Simulation summary

Within LDA, Zr₂TiSe₃Te₃ in P3m1 (at 1.5 gigapascals) is found to have an electronic DOS in a window of about ±0.2 eV centered on the Fermi energy of 0.305 states/eV per atom.

KSrP in P4/nmm was studied in AM05, where its CBM effective mass equals 0.26 m_e.

SrNbNO₂ in Ima2 was studied in WC, where its volume equals 13.2 Å3/atom.

Within PET-OMat-S (machine-learned potential), Hg₃GeS₂Se₂ in Cmmm is found to have a volume of 22.6 Å3/atom.

Within PET-OMat-S (machine-learned potential), Lu₂TeS in R3̄m is found to have a modulus of rigidity (Hill average) of 35.71 GPa, a polycrystalline Young's modulus (Hill) of 93.17 GPa, a single-crystal elastic constant C11 of 120.3 GPa, a single-crystal elastic constant C12 of 48.54 GPa, a single-crystal elastic constant C13 of 62.78 GPa and a single-crystal elastic constant C33 of 129.3 GPa.

Within DD-r²SCANH, orthorhombic cesium lead bromide ([001] axis strained uniaxially by +1%) is found to have a calculated band gap Eg of 4.69 eV.

Within PBEsol, L12 Fe₃Ga ([111] axis strained uniaxially by +1.5%) is found to have an a of 3.609 Å, a volumetric mass density of 8.381 g cm⁻³, a mean NN distance of 2.537 Å, a minimum distance from Ga to its nearest neighbors of 2.537 Å, a longest Ga bond length in the first coordination shell of 2.567 Å and a ⟨ε⊥⟩ of -0.297 %. Measurements on unstrained Fe3Ga (Pm-3m) find a = 3.701 Å (diffraction).

Within r²SCAN+rVV10, GeClBr in C2/m (at 4 GPa) is found to have a CBM effective mass of 0.42 m_e.

Within PET-OMAD-S (machine-learned potential), ZrIrSi in P6̄2m is found to have an enthalpy of formation of -1.13 eV/atom.

NdAuIn3 in I4mm (on the lattice of NdCuIn3) was studied in r²SCAN, where its total magnetic moment per atom equals 0.67 Bohr magnetons per atom.

Within rev-vdW-DF2, SbAs₅S₃Se₆ in Cm ([100] axis strained uniaxially by -1.5%) (remark: doubtful: the gap is so narrow that the bands may be inverted) is found to have an orientationally averaged effective hole mass (harmonic average) of 0.239 m_e.

CdBi₂S₄ in R3̄m was studied in r²SCAN+D3(BJ), where its volume equals 24.3 Å3/atom.

Hf₂Zr₂S₇Se in P3m1 was studied in HSE03, where its calculated band gap Eg equals 0.98 eV.

LuGa₃ in I4/mmm was studied in PET-OMat-S (machine-learned potential), where its enthalpy of formation equals -0.44 eV/atom. When LuGa3 (Pm-3m) is measured, the formation enthalpy is -209 kJ/mol, or -0.541 eV/atom (high-temperature direct synthesis calorimetry).

BaSn in Cmcm was studied in LDA, where its mean Fermi speed equals 3.273 10⁵ m/s.

Within PBEsol, Fr₂NiF₆ in Fm3̄m is found to have a bulk modulus B of 19 GPa.

Within PBEsol, CuZnHgBSe₄ in I4̄ ([100] axis strained uniaxially by +0.5%) is found to have an E_strained − E_unstrained of 0.109 meV per atom and an applied uniaxial stress (σ > 0 for tension) of 0.282 GPa.

Within PBEsol, Sr₄AgCu₃ in Pmm2 is found to have a volume of 27.9 Å3/atom.

Within PET-OMAD-S (machine-learned potential), TiPbSe in P4/nmm is found to have a minimum optical phonon frequency ω_min at the Γ point (imaginary modes negative) of -27.63 cm^-1.

Within HSE06, Ca₃Ga₃Si₂SbO₁₄ in P321 ((0001)-plane biaxial strain: -1.5%) is found to have an a of 8.008 Å, a c of 5.050 Å, a volumetric mass density of 4.330 g cm⁻³, a mean NN distance of 1.817 Å, a minimum distance from Ga to its nearest neighbors of 1.832 Å and a longest Ga bond length in the first coordination shell of 1.851 Å.

Within MS-B86bl, Nb₃Cr₃Ge₂ in R32 is found to have a volume of 14.4 Å3/atom.

Within PBEsol, CoNiV₂Sb₄ in P3̄m1 ((0001)-plane biaxial strain: -1.5%) is found to have an electronic DOS in a window of about ±0.2 eV centered on the Fermi energy of 0.725 states/eV per atom, an E_strained − E_unstrained of 3.577 meV per atom and an average in-plane stress (tensile positive) of -2.207 GPa.

Within r²SCAN, Sr₅Pd in P4/mmm is found to have an enthalpy of formation of -0.17 eV/atom.

Ga2TeSe4 in I4/m (-1% uniaxial strain along [001]) was studied in AM05, where its calculated direct gap Eg,dir equals 1.760 eV.